Computed values

When GaTe in R-3m (-0.75% uniaxial strain along [11-20]) is calculated with rVV10, the V/N is 31.6 Å^3/atom. As measured, unstrained GaTe (C2/m) has a volume of 29.94 Å³/atom (diffraction).
When B1 Ga3 In1 Sb5 in R3m, no. 160 is calculated with DFT (PBEsol), the V/N is 27.5 Å^3/atom.
We ran DFT (r2SCAN) on GaAl5As6 in P-4m2 and found that its V/N is 22.8 Å^3/atom.
When In1 Na1 S2 in P-3m1, no. 164 is calculated with DFT (PBEsol), the V/N is 20.9 Å^3/atom. When In1 Na1 S2 (R-3m) is measured, the volume is 20.76 Å³/atom (diffraction).
When Ga2AlAs2P in Cm is calculated with optPBE-vdW, the V/N is 22.9 Å^3/atom.
We ran DFT (r2SCAN) on Ge1 O7 Sc2 Sn1 in Cm, no. 8 and found that its V/N is 13.3 Å^3/atom.
We ran DFT (PBEsol) on Ge1 Ta1 in I41md, no. 109 and found that its V/N is 17.5 Å^3/atom.
When Ga5 In1 Sb6 in R3, no. 146 (+2% biaxial strain parallel to (0001)) is calculated with DFT (r2SCAN), the V/N is 30.8 Å^3/atom.
We ran DFT-LDA on RbNaAuAs in Ama2 and found that its V/N is 26.4 Å^3/atom.
When RuCu8 in I4/mmm (at 6 GPa) is calculated with HISS, the V/N is 11.7 Å^3/atom.
We ran optB88-vdW on orthorhombic silicon disulfide (under uniaxial strain of -0.75% in the [010] direction) and found that its V/N is 24.4 Å^3/atom. In experiments on unstrained SiS2 (Ibam), the volume is 24.65 Å³/atom (diffraction).
When Ni3 Si3 Ti2 Zr1 in P3m1, no. 156 is calculated with MACE-MPA-0 (machine-learned potential), the V/N is 15.1 Å^3/atom.
We ran DFT (r2SCAN) on Al2 Ba1 Ge2 in I4/mmm, no. 139 (remark: doubtful: it relaxed to a cell whose proportions differ from the given one's by over 8%) and found that its V/N is 24.0 Å^3/atom. As measured, Al2 Ba1 Ge2 (I4/mmm) has a volume of 23.56 Å³/atom (diffraction).
We ran PET-MAD-S 1.6 (machine-learned potential) on Cd2 O5 Zn3 in Cm, no. 8 (under uniaxial strain of -2.4% in the [100] direction) and found that its V/N is 13.2 Å^3/atom.
When C2 Mg1 N2 S2 in P21/c, no. 14 is calculated with rVV10, the V/N is 17.8 Å^3/atom.
We ran DFT (r2SCAN) on elpasolite (NaK2AlF6) and found that its V/N is 13.2 Å^3/atom. In experiments on it, the volume is 13.36 Å³/atom (diffraction).